formula  space group  case  functional  calculated smallest direct gap [eV]  experiment
Cd5Se4Te  R3m  -  hybrid DFT (HSE06)  0.873  CdSe0.8Te0.2 (alloy, P63mc): band gap = 1.56 eV (film, optical absorption)
trigonal ordered HfS0.6SeTe0.4  P3m1, no. 156  +4.5% (0001) biaxial strain, out-of-plane dimension fixed  HSE06+D3(BJ)  1.051  -